Simulation summary

GaCl (space group #63) was studied in rev-vdW-DF2, where its ΔH_f equals -0.87 eV/atom.
Ba2AuCdPb6 (space group #38) was studied in r2SCAN meta-GGA, where its calculated band gap equals 0.00 eV.
Within the Bethe-Salpeter equation (on r²SCAN's bands), CsPdBr3 (space group Immm) is found to have a lowest singlet exciton binding energy from the Bethe–Salpeter equation of 1.625 eV and a singlet–triplet energy gap ΔE_ST of 512.7 meV.
alpha-Ge3N4 was studied in r2SCAN meta-GGA, where its magnetization M equals 0.00 μB/atom.
NaCoF3 (space group Cmcm) was studied in r²SCAN+U, where its magnetization M equals 0.00 μB/atom.
Within r2SCAN meta-GGA, NaPt3B (space group #191) is found to have an electrical resistivity due to phonon scattering at 300 K in the direction of highest conductivity, calculated with r²SCAN of 6.37 micro-ohm cm, a resistivity anisotropy ρ_max/ρ_min (r2SCAN) of 1.45, an electrical resistivity due to phonon scattering at 77 K, calculated with Ziman's formula and the r2SCAN functional of 1.53 micro-ohm cm, a phonon-limited (1/ρ)(dρ/dT) at T = 300 K from r2SCAN of 0.365 % per K, a Drude relaxation time at 300 K (r2SCAN) of 20.6 fs and an unscreened plasma frequency ω_p from the r²SCAN functional of 5.44 eV.
Within r²SCAN+rVV10, Na2Ti3S6 (space group #148) (remark: the magnetic order is undecided) is found to have a magnetization M of 0.18 μB/atom.
double perovskite Ba2DySbO6 (temperature: 300) was studied in Boltzmann equation in r²SCAN, where its average lattice thermal conductivity at 300 K from the Boltzmann transport equation with r2SCAN equals 2.59 W m-1 K-1, its minimum principal component of κ_ph(300 K) from the BTE at the r²SCAN level equals 2.59 W m-1 K-1, its lattice thermal conductivity anisotropy ratio κ_max/κ_min at 300 K (BTE, r2SCAN) equals 1.00, its average phonon linewidth-to-frequency ratio at 300 K from the Boltzmann transport equation with r2SCAN equals 4.5 % and its off-diagonal share of the lattice thermal conductivity at 300 K from r2SCAN Boltzmann transport equals 13 %.
Within r2SCAN meta-GGA, Li2Mg2S3 (space group Imm2) is found to have a density of 1.88 g/cc, an E_hull (compound itself excluded from the hull) of 52 meV per atom and an energy of cohesion of 3.76 eV/atom.
Within anisotropic Eliashberg theory in r²SCAN, Li3Hg3Nb2O4 (space group #164) is found to have a Tc within anisotropic Migdal-Eliashberg theory at the r2SCAN level of 0.6 K.
Within r2SCAN meta-GGA, Li2ZnSiS4 (space group #31) is found to have a magnetization M of 0.00 μB/atom.
Within r²SCAN+rVV10, Rb2TlSbI6 (space group #2) is found to have a ΔH_f of -0.96 eV/atom.
Experimentally, AgGaTe2 (I-42d) has a band gap of 1.36 eV. AgGaTe2 (space group #26) was studied in HSE06 hybrid DFT, where its calculated band gap equals 0.68 eV.
Within r²SCAN+rVV10, KCoClF3 (space group #100) is found to have a magnetization M of 0.00 μB/atom.
NiPt2Cu (space group P4/mmm) was studied in r2SCAN meta-GGA, where its density equals 16.00 g/cc, its E_hull (compound itself excluded from the hull) equals 24 meV per atom, its energy of cohesion equals 5.11 eV/atom and its density of states at the Fermi level equals 0.68 per eV per atom.
Within r2SCAN meta-GGA, NaI2O4F3 (space group C2/m) is found to have a density of 4.40 g/cc, an E_hull (compound itself excluded from the hull) of 58 meV per atom and an energy of cohesion of 2.88 eV/atom.
Cs3Nb(O2)4 (space group #121) was studied in DD-r²SCANH with spin-orbit coupling, where its calculated band gap equals 6.84 eV.
CaRu2Si2 (space group #139) was studied in r²SCAN+rVV10, where its ΔH_f equals -0.77 eV/atom.
Within r²SCAN+U, Na2ZnNi3O8 (space group #12) is found to have a density of 4.46 g/cc and an E_hull (compound itself excluded from the hull) of 62 meV per atom.
Within HSE06 hybrid DFT, CaPb3F8 (space group Pm-3m) is found to have a calculated lowest direct bandgap of 5.77 eV.
Experiment gives AgAuCl4 (C2/c) a volume of 24.88 Å³/atom (diffraction). Within r²SCAN+rVV10, AgAuCl4 (space group C2/c) is found to have an atomic volume of 24.0 Å³ per atom.
AgScSe2 (space group #166) was studied in a calculation of effective masses (r²SCAN on HSE06's structure, without spin-orbit coupling), where its ⟨m_h*⟩ equals 0.37 m0, its electron density-of-states effective mass equals 2.96 m0, its lightest principal electron mass equals 1.05 m0, its largest principal value of the conduction-band effective mass tensor equals 1.94 m0, its vertical energy gap from the conduction band edge to the next band up equals 1.38 eV and its hole density-of-states effective mass equals 0.73 m0.
Within HSE06 hybrid DFT, CsKPdSe2 (space group #59) is found to have a calculated band gap of 1.79 eV.
CuZnSeBr (space group #59) was studied in r²SCAN+D4 (remark: or more), where its hole effective mass in the heaviest direction equals 50 m0.